Simulation summary

Crystal; Space group; Theory; Remark; Result; experimental value
Bi₂Te₃; R3̄m, #166; PBE+D3(BJ); -; mean atomic volume 33 Å^3/atom; volume = 33.95 Å³/atom (diffraction)
CsCl-type CoSi; Pm3̄m, #221; r²SCAN; doubtful: the average over energy may be far from the value at the Fermi level itself, and can even change the other way; "average DOS within approximately ±0.4 eV of the Fermi level 0.300 states/eV per atom; spin polarisation near the Fermi level -34.84 %"; -